DFT results

Task: estimate the r2SCAN+D3(BJ)-ATM result for monoclinic benzene (C6H6) ((001) in-plane biaxial strain of +3%, no out-of-plane cell relaxation).
Answer: mean electron effective mass 1.54 m_e

Q: What does r2SCAN give for NaScPb2O6 (R3)?
A: The mean electron effective mass is 0.41 m_e.

Task: estimate the HSE06 result for Bi2S3 (P31c) (-1.6% biaxial strain in the (0001) plane).
Answer: mean electron effective mass 0.24 m_e
Measurements on Bi2S3 (Pnma) find an electron mass of 0.76 m_e (polycrystal, 3.4e+19 carriers per cm³, 295 K).

Task: estimate the HSE06 result for zinc-blende CdSe (uniaxial [111] strain of +0.75%).
Answer: mean electron effective mass 0.11 m_e
Experimentally, CdSe (F-43m) has an electron mass of 0.119 m_e (film, doped, 10.5 nm, 4.2 K, cyclotron resonance).

Task: estimate the AK13 result for HfAg3NaTe4 (P-43m).
Answer: mean electron effective mass 1.82 m_e

Task: estimate the mBJ result for SnSi2O6 (C222) (biaxially strained by -2.4% in the (001) plane).
Answer: mean electron effective mass 0.84 m_e

Task: estimate the PBEsol result for GaScYN3 (Imm2) (under 7.5 GPa).
Answer: mean electron effective mass 0.33 m_e

Task: estimate the r2SCAN result for CaAsP2 (P-1) (remark: doubtful).
Answer: mean electron effective mass 0.35 m_e

Q: What does r2SCAN+rVV10 give for ZrS3 (P21/m) (uniaxial ε_[001] = -2.25%, ε⊥ = 0)?
A: The mean electron effective mass is 0.77 m_e.

Task: estimate the mBEEF result for C7H8N4Te (P21) (remark: doubtful).
Answer: mean electron effective mass 5.85 m_e

Task: estimate the PBEsol+D3(BJ) result for CdLi2SiTe4 (I-42m) (remark: doubtful).
Answer: mean electron effective mass 0.15 m_e

Q: What does r2SCAN+D3(BJ) give for B3N2P (Fmm2)?
A: The mean electron effective mass is 0.44 m_e.

Task: estimate the HSEsol result for Rb2SeI6 (Fm-3m).
Answer: mean electron effective mass 0.22 m_e

Q: What does LDA give for Ba2Sr2Se3Te (I4/mmm) (at 2 GPa)?
A: The mean electron effective mass is 0.33 m_e.

Q: What does r2SCAN+D3(BJ) give for C5H4F2OS2 (C2/c) (biaxially strained by +1.5% in the (100) plane) (remark: doubtful)?
A: The mean electron effective mass is 2.72 m_e.

Q: What does HSE06 give for Na2SnBr4 (Cmmm)?
A: The mean electron effective mass is 0.53 m_e.

Task: estimate the r2SCAN result for ordered MgS0.25Se0.5Te0.25 (R3m).
Answer: mean electron effective mass 0.23 m_e

Task: estimate the mBJ result for beta-SnSe.
Answer: mean electron effective mass 0.21 m_e

Q: What does PBEsol give for IrBiF6 (R-3)?
A: The mean electron effective mass is 0.89 m_e.

Q: What does N12 give for Cu2CdTiTe4 (I-42m) (remark: doubtful)?
A: The mean electron effective mass is 0.77 m_e.

Q: What does r2SCAN give for ordered Ba0.5Sr0.5Zr0.5Ti0.5O3 (F-43m) (uniaxial [001] strain of +3%)?
A: The mean electron effective mass is 0.67 m_e.

Q: What does HSE06 give for TaCs2SBr5 (I4mm) (remark: doubtful)?
A: The mean electron effective mass is 1.49 m_e.

Q: What does PBEsol give for CuPS3 (P42/mnm) (under 1 GPa) (remark: doubtful: the result may have an error that comes from the set-up or the analysis)?
A: The mean electron effective mass is 1.84 m_e.

Q: What does PBEsol give for Ba2CPNIBr (Pm)?
A: The mean electron effective mass is 1.51 m_e.